Within PBE0@PBE, Al4P2AsSb (Pmm2) (-1.5% uniaxial strain along [001]) is found to have a calculated smallest direct gap of 1.970 eV.

Within PBEsol, quartz (silica) (P3221) (under uniaxial strain of -1.2% in the [0001] direction) is found to have a calculated smallest direct gap of 6.010 eV. In the lab, unstrained SiO2 (P42/mnm) shows an optical gap of 8.75 eV (single crystal, 290 K, optical absorption threshold).

Within B3LYP, Sr2ZrSnO6 (Fm-3m) is found to have a calculated smallest direct gap of 6.334 eV.

Within PBEsol, ordered Hg0.5Zn0.5S (Cm) (under uniaxial strain of -1.5% in the [010] direction) is found to have a calculated smallest direct gap of 0.416 eV.

Within PBE, ordered Hf0.5Zr0.5Se2 (P21/m) is found to have a calculated smallest direct gap of 0.865 eV.

Within r2SCAN0, indium monosulfide (C2/m) (+0.5% (001) biaxial strain) is found to have a calculated smallest direct gap of 2.913 eV. Experiment gives unstrained InS (orthorhombic, Pnnm) a smallest direct gap of 2.58 eV (single crystal, 10 K, optical absorption).

wurtzite gallium nitride (P63mc) (lattice fixed to that of AlN) was studied in HSE06, where its calculated smallest direct gap equals 4.022 eV. Experiment gives unstrained GaN (wurtzite, P63mc) a band gap of 3.4 eV (at Γ).

tetragonal tungsten(VI) oxide (P4/ncc) was studied in HSE06@PBE, where its calculated smallest direct gap equals 2.753 eV. As measured, WO3 (P21/c) has a smallest direct gap of 3.5 eV (direct optical gap, photoelectrochemical).